DFT results

Within optB86b-vdW, CaTiAs2O8 (P-3) is found to have an atomic volume of 13.2 Å3/atom.
BaSr5ZrO8 (Immm) was studied in DFT-PBEsol, where its atomic volume equals 17.7 Å3/atom.
CsTl2TaSe4 (I-42m) was studied in GAM, where its atomic volume equals 38.5 Å3/atom.
Within MEAM (force field), CoPd5 (R32) (external pressure of 12 GPa) is found to have an atomic volume of 13.3 Å3/atom.
Within PET-OMat-S (machine-learned potential), HfZrTi2Pd4Cu4Ga4 (I-42m) is found to have an atomic volume of 15.2 Å3/atom.
Within PET-OMat-S (machine-learned potential), Nb5CuAl4 (P4/mmm) ((110)-plane biaxial strain: +1.6%) is found to have an atomic volume of 16.7 Å3/atom.
Within DFT (r2SCAN), Ba4GeTeIBr (P2/m) is found to have an atomic volume of 42.9 Å3/atom.
Within DFT-PBEsol, LaPb2 (Cmmm) is found to have an atomic volume of 29.7 Å3/atom.
rock-salt vanadium mononitride (external pressure of 4 GPa) was studied in rSCAN, where its atomic volume equals 8.6 Å3/atom. As measured, VN (Fm-3m) at ambient pressure has a volume of 8.82 Å³/atom (293 K, diffraction).
tetrachlorosilane (SiCl4) (I-43m) (external pressure of 1 GPa) was studied in r2SCAN+rVV10, where its atomic volume equals 28.3 Å3/atom.
TeSeO4 (Ima2) ((100)-plane biaxial strain: -3%) was studied in PET-OMAD-S (machine-learned potential), where its atomic volume equals 14.6 Å3/atom. In the lab, unstrained TeSeO4 (P1) shows a volume of 15.14 Å³/atom (diffraction).
Ga4P3Bi (I-42m) was studied in hybrid DFT (HSE06), where its atomic volume equals 22.7 Å3/atom.
Fe8S4TeSe3 (I4mm) (uniaxial strain ∥ [100]: +3.6%) was studied in r2SCAN+D3(BJ), where its atomic volume equals 17.5 Å3/atom.
SrCaPb (Pnma) was studied in DFT-PBEsol, where its atomic volume equals 34.6 Å3/atom. Measurements on it find a volume of 35.84 Å³/atom (diffraction).
Within CHGNet 0.3.0 (machine-learned potential), Nb3MoN4 (P-6m2) ((0001)-plane biaxial strain: +0.5%) is found to have an atomic volume of 10.7 Å3/atom.
Fe3Ge (Pm-3m) (uniaxial strain ∥ [001]: -2%) was studied in DFT-PBEsol, where its atomic volume equals 11.5 Å3/atom. In experiments on unstrained Fe3Ge (P63/mmc), the volume is 12.21 Å³/atom (diffraction).
Within rev-vdW-DF2, VPtSe4 (C2/m) is found to have an atomic volume of 20.8 Å3/atom.
Au4B (R-3m) was studied in PET-OMat-S (machine-learned potential), where its atomic volume equals 16.6 Å3/atom.
Sc8Co4SnSb3 (Cm) was studied in PET-OMat-S (machine-learned potential), where its atomic volume equals 19.4 Å3/atom.
Within DFT-PBEsol, Cs2AuRhF6 (Fm-3m) is found to have an atomic volume of 17.3 Å3/atom.
CdAlNO (Pmc21) was studied in DFT-PBEsol, where its atomic volume equals 12.8 Å3/atom.
Within DFT-PBEsol, rosiaite-type NiSb2O6 (P-31m) (at 1.5 GPa) is found to have an atomic volume of 11.2 Å3/atom.
Within DFT (r2SCAN), TiTaMoCo (F-43m) is found to have an atomic volume of 14.8 Å3/atom.
Within DFT-PBEsol, Co4Pd4PtNi4 (I4/m) is found to have an atomic volume of 12.2 Å3/atom.